Q: What does DD-r²SCANH give for ScInN2 [No. 26]?
A: The theoretical band gap is 3.11 eV.

Task: estimate the HSE result for CuInSTe [No. 9].
Answer: theoretical band gap 1.11 eV

Task: estimate the rev-vdW-DF2 result for CuPd6AuSn4 [No. 164].
Answer: theoretical band gap 0.00 eV

Task: estimate the HSE result for a (110)-oriented Cs2NaTiF6 surface [No. 225] (film thickness 12.3 Å).
Answer: theoretical band gap 2.73 eV

Q: What does HSE give for CaLaAgTe3 [No. 11]?
A: The theoretical band gap is 1.19 eV.

Task: estimate the HSE result for a (10-10)-oriented TaWN surface [No. 157] (film thickness 13.5 Å).
Answer: theoretical band gap 0.00 eV

Experimentally, bulk Li2IrSi3 (phase not stated) has a band gap of 0 eV (a metal, no gap).
Task: estimate the HSE result for a (10-10)-oriented Li2IrSi3 surface [No. 194] (film thickness 8.6 Å).
Answer: theoretical band gap 0.00 eV

Q: What does optB88-vdW give for a (100)-oriented Cs2CuAuCl6 surface [No. 139] (film thickness 3.6 Å)?
A: The theoretical band gap is 0.16 eV.

Task: estimate the HSE result for the (111) surface of Mg3Ga [Pm-3m] (12.4 Å film).
Answer: theoretical band gap 0.00 eV

Task: estimate the HSE result for a (001)-oriented Ru4Ir4Ni surface [No. 139] (film thickness 3.8 Å).
Answer: theoretical band gap 0.00 eV

Task: estimate the PBE0 result for BeCd2HgTe4 [No. 121].
Answer: theoretical band gap 2.10 eV

Q: What does HSE give for a (110)-oriented Nb5Mo surface [No. 123] (film thickness 4.6 Å)?
A: The theoretical band gap is 0.00 eV.

Task: estimate the SCAN+rVV10 result for ScAlTe3 [No. 148].
Answer: theoretical band gap 0.43 eV

Q: What does AM05 give for Sn6SiGe3 [No. 44]?
A: The theoretical band gap is 0.00 eV.

Q: What does BEEF-vdW give for PbSn2ZnSe4 [No. 1]?
A: The theoretical band gap is 0.54 eV.

Task: estimate the HSE result for a (110)-oriented Zr3GaN surface [No. 63] (film thickness 12.9 Å).
Answer: theoretical band gap 0.00 eV

In experiments on bulk ZnAs2 (monoclinic, P21/c), the band gap is 1.05 eV (exciton optical spectroscopy).
Q: What does HSE12 give for a (001)-oriented monoclinic zinc diarsenide surface (film thickness 3.9 Å)?
A: The theoretical band gap is 1.31 eV.

Q: What does SG4 give for a (11-20)-oriented LaHfAu2Ga2 surface [No. 187] (film thickness 4.4 Å)?
A: The theoretical band gap is 0.00 eV.

Q: What does PBEsol0 give for K2Cu2Si3C [No. 107]?
A: The theoretical band gap is 1.59 eV.

Task: estimate the HSE result for a (101)-oriented Hf2Ni2Ga surface [No. 127] (film thickness 11.8 Å).
Answer: theoretical band gap 0.00 eV

Task: estimate the r²SCAN result for Pb2Sn2HgS5 [Cm].
Answer: theoretical band gap 0.80 eV

Task: estimate the r²SCAN+rVV10 result for WCr5 [C2/m].
Answer: theoretical band gap 0.00 eV

Task: estimate the GGA-PBEsol result for FeCo4Ge [No. 12].
Answer: theoretical band gap 0.00 eV

Q: What does HSE06+D3(BJ) give for ZrV2Te6 [No. 12]?
A: The theoretical band gap is 0.00 eV.